[SevenNet-l3i5 (machine-learned potential)] Ge7C (Cm): formation energy = 0.27 eV per atom
[DFT-LDA] ScInAl2N4 (Pm) (remark: doubtful: it includes the strain energy of another functional's geometry): formation energy = -1.37 eV per atom
[DFT (r2SCAN)] Mg6Al2ScGaO12 (Pm) (remark: doubtful: it includes the strain energy of another functional's geometry): formation energy = -2.90 eV per atom
[MACE-MPA-0 (machine-learned potential)] WHf3Se8 (Pmm2) (remark: doubtful: it includes the strain energy of another functional's geometry): formation energy = -1.00 eV per atom
[DFT (PBE)] ferroelectric lithium metatantalate (R3c) (remark: doubtful: it includes the strain energy of another functional's geometry): formation energy = -2.79 eV per atom [lab value: formation enthalpy = -1416 kJ/mol (rhombohedral, powder, 298 K, oxide melt solution calorimetry with thermochemical cycle)]
[SevenNet-0 (machine-learned potential)] PtCu (R-3m): formation energy = -0.05 eV per atom
[DFT (PBEsol)] CuNi2O4 (Fd-3m) (remark: doubtful: it includes the strain energy of another functional's geometry): formation energy = -0.86 eV per atom
[PET-OMAD-S (machine-learned potential)] rock-salt lutetium monosulfide (Fm-3m): formation energy = -1.79 eV per atom [lab value: formation enthalpy = -2.159 eV/atom (powder, 298 K, Knudsen effusion mass spectrometry with Gibbs-Duhem integration)]
[PET-OMat-S (machine-learned potential)] La2Pt3AuSn4 (Amm2): formation energy = -0.77 eV per atom
[DFT (PBE)] 9R-ZnS (R3m) (remark: doubtful: it includes the strain energy of another functional's geometry): formation energy = -0.81 eV per atom [lab value: ZnS (sphalerite, F-43m): formation enthalpy = -206.9 kJ/mol (298 K)]
[PW91] alpha-PbO2-type tin(IV) oxide (Pbcn) (remark: doubtful: it includes the strain energy of another functional's geometry): formation energy = -1.66 eV per atom [lab value: SnO2 (rutile, P42/mnm): formation enthalpy = -138.8 kcal/mol]
[PET-OMat-S (machine-learned potential)] Fe3Ni3Au2 (P2/m): formation energy = 0.12 eV per atom
[MS2] TaNbPt2SSe7 (Pm) (remark: doubtful: it includes the strain energy of another functional's geometry): formation energy = -0.52 eV per atom
[DFT-LDA] Ge2SbGaTe5 (P3m1): formation energy = -0.12 eV per atom
[DFT (PBEsol)] NaAgO (F-43m): formation energy = -0.49 eV per atom
[DFT-LDA] Ga5N4As (Cm) (remark: doubtful: it includes the strain energy of another functional's geometry): formation energy = -0.45 eV per atom